- Mn6Ga2CN (space group P4/mmm): PET-OMat-S (machine-learned potential) (remark: without LO-TO splitting) highest-frequency Γ mode without LO–TO splitting 711 1/cm
- GeO$_4$Si (space group F-43m), under an applied pressure of 1.5 GPa: PBEsol cell parameter a 7.655 Å, ρ 2.439 g/cm³, average nearest-neighbor distance ⟨d$_{NN}$⟩ 1.623 Å, mean distance between the germanium site and the 4 closest atoms 1.710 Å
- Ge$_2$SbTa (space group R3m): PET-OMat-S (machine-learned potential) (remark: doubtful: it relaxed to a cell whose proportions differ from the given one's by over 8%) cell volume per atom 21.2 Å^3/atom
- GeSb$_2$Se$_4$, isolated sheet: r2SCAN+rVV10 (remark: doubtful) electron affinity 5.48 eV
- nickel bromide (NiBr$_2$), isolated sheet: PBEsol+U magnetization M 0.67 μB per atom
- sodium lithium iridium oxide (NaLiIr$_2$O$_4$) (space group P2/m): PBE shortest Ir–neighbor distance in the first coordination shell 2.083 Å, longest center-to-vertex distance in the Ir coordination polyhedron 2.107 Å
- O$_5$Pb$_2$Te (space group C2/m): LAK electron effective mass m* 0.61 m_0
- tungsten molybdenum sulfide (WMoS$_4$), isolated sheet: HSE06@PBE theoretical lowest direct bandgap 2.372 eV
- cadmium beryllium germanide (CdBe$_2$Ge$_2$) (space group P4/nmm): PBEsol+D3 (remark: doubtful) DOS within ~0.2 eV of E$_F$ 0.172 states/eV per atom
- cadmium telluride (CdTe): WC cell volume per atom 34.4 Å^3/atom [experimental value: volume 34.01 Å³/atom (diffraction)]
- cubic Cl$_6$K$_2$Te, under an applied pressure of 4 GPa: PBEsol cell volume per atom 24.3 Å^3/atom [experimental value: Cl6K2Te (Fm-3m) at ambient pressure: volume 28.96 Å³/atom (diffraction)]
- ClHLi$_6$S$_2$ (space group C2): PBEsol theoretical lowest direct bandgap 3.796 eV
- LiCdC12 (space group P6/mmm): PBEsol (remark: doubtful: it includes the strain energy of another functional's geometry) formation energy from the elements 0.18 eV per atom
- indium gallium telluride (InGaTe$_2$), isolated sheet: PBE theoretical lowest direct bandgap 1.262 eV
- lithium strontium nitride (LiSrN) (space group P4$_2$/mmc): PET-MAD-S 1.6 (machine-learned potential) cell volume per atom 18.0 Å^3/atom
- hafnium zirconium oxide (Hf$_3$ZrO$_8$) (space group P-42m), under uniaxial strain of -2% in the [001] direction: PBEsol (remark: doubtful: two programs disagree under PBEsol) electron effective mass m* 0.79 m_0
- Y2Ga3N5 (space group Immm): PET-MAD-S 1.6 (machine-learned potential) (remark: without LO-TO splitting) highest-frequency Γ mode without LO–TO splitting 683 1/cm
- strontium titanium manganese oxide (Sr$_2$TiMnO$_6$) (space group P4/mmm): PET-OMat-S (machine-learned potential) (remark: not the ground state) lowest zone-centre optic mode frequency (negative when imaginary) -33.62 1/cm
- rubidium tantalum niobium oxide (Rb$_2$TaNbO$_6$) (space group Pmm2), under an applied pressure of 20 GPa: r²SCAN cell parameter a 3.929 Å, b lattice parameter 5.556 Å, lattice parameter c 5.556 Å, ρ 7.404 g/cm³, average nearest-neighbor distance ⟨d$_{NN}$⟩ 2.126 Å, shortest Nb–neighbor distance in the first coordination shell 1.961 Å
- Ti3W3Al2C4 (space group P3m1): vdW-DF-cx formation energy from the elements -0.59 eV per atom
- TiMoSe4 (space group P-6m2), -0.75% uniaxial strain along [0001]: PBE+D3(BJ) mean strain normal to the load axis 0.059 %
- potassium lanthanum tin oxide (KLaSn$_2$O$_6$) (space group I-42m): HSE06 theoretical band-gap energy 3.37 eV
- h-BN (space group P63/mmc), -0.5% biaxial strain in the (0001) plane: rev-vdW-DF2 strain perpendicular to the (0001) plane -0.074 %
- In2Ga2SSe3, sheet, +1.2% biaxial strain in its plane: PBEsol (remark: doubtful) ionization energy 5.89 eV